Simulation summary

Compound	Symmetry	Case	Method	Remark	Result	observed
C3MoSi2	P63mc	-	HSE06	-	lowest optical phonon at the zone centre (negative if imaginary) 79.73 cm⁻¹	-
C2CuN2Te2	P-1	-	HSE06+D3(BJ)	-	lowest optical phonon at the zone centre (negative if imaginary) -51.83 cm⁻¹	-
Rb4I3BrF4	Amm2	+1.5% uniaxial strain along [001]	r²SCAN	-	lowest optical phonon at the zone centre (negative if imaginary) 23.91 cm⁻¹; mean electronic relative permittivity 2.801; long-wavelength refractive index (mean over directions) 1.674	-
LaFeSb2	P4/nmm	-	PET-OMat-S (machine-learned potential)	not the ground state	lowest optical phonon at the zone centre (negative if imaginary) 60.73 cm⁻¹	-
O5SrTeZn	C2/c	-	PBEsol	-	lowest optical phonon at the zone centre (negative if imaginary) 47.74 cm⁻¹	-
ordered Mg0.5Zn0.5S0.25Te0.75	Pm	-	PET-OMat-S (machine-learned potential)	-	lowest optical phonon at the zone centre (negative if imaginary) 33.52 cm⁻¹	-
C-type Lu2O7Si2	-	-	PBEsol	-	lowest optical phonon at the zone centre (negative if imaginary) 89.23 cm⁻¹; mean lattice thermal conductivity at 300 K 8.868 W/(m K); mean lattice thermal conductivity at 300 K with a single isotope of each element 8.878 W/(m K)	thermal conductivity = 4.4 W/(m K) (295 K)
BaZnTe2O7	Ama2	at 7.5 GPa	PBEsol	-	lowest optical phonon at the zone centre (negative if imaginary) 64.42 cm⁻¹; mean electronic relative permittivity 4.639; long-wavelength refractive index (mean over directions) 2.154	-